Calculated properties

1. Ti3Al (P63/mmc, no. 194): PET-MAD-S 1.6 (machine-learned potential) V/N 16.7 Å³ per atom; vs measured: volume 16.72 Å³/atom (300 K, diffraction)